DFT results

| compound | space group | case | theory | remark | result | observed |
|---|---|---|---|---|---|---|
| trigonal Zn3S2Se | P3m1, trigonal | Bi incorporated on the Se sublattice, 1 out of 4 | r²SCAN | - | lattice constant a 3.885 angstrom; c-axis length 9.697 angstrom; average nearest-neighbor distance at the 4-coordinate dopant site 2.609 angstrom; per-atom volume change ΔV/V_0 2.687 % | - |
| rhombohedral ordered Ge0.5625Si0.4375 | R3m, rhombohedral | neutral Ge vacancy defect (site 1 of 9), calculated in a cell of 48 atoms | r²SCAN | - | calculated gap between the highest occupied and lowest unoccupied levels 0.000 eV | - |
| triclinic ordered Si3.5Ge1.5C2 | P1, triclinic | - | r²SCAN | - | lattice constant a 3.376 angstrom; b-axis length 4.824 angstrom; c-axis length 12.53 angstrom | - |
| kotulskite (palladium monotelluride) | - | (11-20)-oriented surface, 12.5 Å thick film | HSE12s | - | calculated energy band gap 0.00 eV | bulk PdTe (P63/mmc): band gap 0 eV (a metal, no gap) |
| tetragonal Fe2NiZnN | P4/mmm, tetragonal | neutral Ni on the Zn site, calculated in a cell of 30 atoms | r²SCAN | - | avg. 1NN radial relaxation around the defect (+ outward, − inward) -0.028 angstrom; maximum atomic displacement in the host lattice 0.072 angstrom | - |
| orthorhombic ordered In0.5Al0.5P0.25As0.75 | Cmm2, orthorhombic | - | MACE-MPA-0 (machine-learned potential) | - | compression modulus 68 GPa | - |
| cubic Sc3SiC | Pm-3m, cubic | neutral Sc vacancy defect, calculated in a cell of 40 atoms | PBEsol | - | average DOS within approximately ±0.4 eV of the Fermi level 0.372 states/eV per atom | - |
| orthorhombic PtBr2I2 | Cmmm, orthorhombic | Te incorporated on the I sublattice, 1 out of 10 | HSE06+D3 | - | lattice constant a 8.338 angstrom; b-axis length 9.219 angstrom; c-axis length 3.962 angstrom; average nearest-neighbor distance at the 2-coordinate dopant site 2.617 angstrom; per-atom volume change ΔV/V_0 0.209 % | - |
| pyrite-type SiN2 | - | Ni incorporated on the Si sublattice, 1 out of 16 | r²SCAN | - | calculated width of the largest electronic gap close to E_F 3.504 eV; calculated gap between the highest occupied and lowest unoccupied levels 2.065 eV | - |
| tetragonal Y3VPd12 | P4/mmm, tetragonal | neutral Pd vacancy defect (site 5 of 5), relative to the pure elements, supercell of 32 atoms | PBEsol | - | defect formation enthalpy ΔH_f 1.90 eV | - |
| trigonal ordered AlP0.25As0.25Sb0.5 | P3m1, trigonal | (11-20)-oriented surface, 6.2 Å thick film | PBEsol | - | electron affinity 4.57 eV | - |
| monoclinic YAgSnPbS4 | P2/m, monoclinic | - | BEEF-vdW | - | arithmetic mean of the Voigt and Reuss shear moduli 24.71 GPa; Young's modulus (Voigt–Reuss–Hill average) 64.84 GPa; Hill-averaged Poisson ratio 0.312; polycrystalline longitudinal elastic wave velocity v_l 4.042 km s⁻¹; aggregate shear-wave velocity V_S 2.114 km s⁻¹; Debye temperature derived from elastic moduli 242.6 K | - |
| Cr4N | Fdd2 | (110) surface, 9.4 Å film | GAM | - | average DOS within approximately ±0.2 eV of the Fermi level 1.038 states/eV per atom | - |
| CoPdNi5 | R3m | (11-20) surface, 5.0 Å film | r²SCAN | - | E_vac − E_F 4.46 eV | - |
| orthorhombic RbKCdSi | Amm2, orthorhombic | - | PET-OMat-S (machine-learned potential) | - | arithmetic mean of the Voigt and Reuss shear moduli 7.42 GPa; Young's modulus (Voigt–Reuss–Hill average) 18.79 GPa; largest normal-mode wavenumber at the simulation cell's Brillouin-zone center 284.1 1/cm; Hill-averaged Poisson ratio 0.266; polycrystalline longitudinal elastic wave velocity v_l 2.764 km s⁻¹; aggregate shear-wave velocity V_S 1.561 km s⁻¹ | - |
| monoclinic tungsten diarsenide (WAs2) | C2/m, monoclinic | Au incorporated on the W sublattice, 1 out of 12 | r²SCAN | - | ΔE_sub 1.90 eV | - |
| orthorhombic BaCuSnSb | Cmcm, orthorhombic | (0 0 1)-oriented surface, 12.0 Å thick film | PBEsol | - | E_vac − E_F 3.57 eV | - |
| In3SbS6 | P21/m | (010) surface, 3.8 Å film | LDA | - | electron affinity 4.30 eV | - |
| double perovskite Ba2MgUO6 | - | F incorporated on the O sublattice, 1 out of 18 | DD-RSH-CAM | doubtful | calculated width of the largest electronic gap close to E_F 4.089 eV | - |
| tetragonal TaV2Co5 | I4/mmm, tetragonal | (1 0 0)-oriented surface, 9.0 Å thick film | MACE-MPA-0 (machine-learned potential) | - | specific surface energy 2.60 J/m^2 | - |
| tetragonal Hg3Zn4S7 | I-4m2, tetragonal | neutral Hg on the Zn site (site 2 of 2), relative to the pure elements, supercell of 28 atoms | LDA | doubtful: it includes the strain energy of another functional's geometry | defect formation enthalpy ΔH_f 0.88 eV | - |
| Mg3Cd3Zn2O8 | Amm2 | neutral Zn-on-Mg antisite (site 3 of 3), 32-atom cell, from the pure elements | PET-OMat-S (machine-learned potential) | - | defect formation enthalpy ΔH_f 2.70 eV | - |
| trigonal ordered In0.5Al1.5NAs | P3m1, trigonal | (11-20)-oriented surface, 9.1 Å thick film | vdW-DF3-opt2 | - | valence band maximum below the vacuum level 5.03 eV | - |
| scheelite-type CsTcO4 | I41/a | (001) surface, 13.9 Å film | PBEsol | - | valence band maximum below the vacuum level 7.40 eV | - |
| orthorhombic PtPdSi2 | Pmc21, orthorhombic | (0 1 0)-oriented surface, 6.0 Å thick film | LDA | - | average DOS within approximately ±0.2 eV of the Fermi level 0.481 states/eV per atom | - |
| tetragonal ScTi2Ru3 | P4/mmm, tetragonal | (1 1 0)-oriented surface, 8.7 Å thick film | mBEEF | doubtful | average DOS within approximately ±0.2 eV of the Fermi level 0.727 states/eV per atom | - |
| tetragonal MoRu3Al2 | P4/mmm, tetragonal | Ge incorporated on the Al sublattice, 1 out of 8 | AM05 | doubtful: it includes the strain energy of another functional's geometry | ΔE_sub 0.47 eV | - |
| tetragonal Ti4CoGe3 | I4/mcm, tetragonal | (1 0 1)-oriented surface, 11.0 Å thick film | HSE06 | - | average DOS within approximately ±0.2 eV of the Fermi level 0.536 states/eV per atom | - |
| Au5Zn4Ge | P4/mmm | (101) surface, 6.3 Å film | HSE12s | - | average DOS within approximately ±0.2 eV of the Fermi level 0.329 states/eV per atom | - |
| orthorhombic Pt3Si | - | (0 0 1)-oriented surface, 13.8 Å thick film | r²SCAN | - | average DOS within approximately ±0.2 eV of the Fermi level 0.416 states/eV per atom | - |
| cubic Sc2IrCo | Fm-3m, cubic | (1 1 0)-oriented surface, 6.7 Å thick film | r²SCAN | - | specific surface energy 1.98 J/m^2 | - |
| tetragonal Nb2WCrC2 | P4mm, tetragonal | neutral C vacancy defect (next to 1 Cr and 5 Nb), calculated in a cell of 24 atoms | r²SCAN | - | avg. 1NN radial relaxation around the defect (+ outward, − inward) 0.040 angstrom; maximum atomic displacement in the host lattice 0.145 angstrom | - |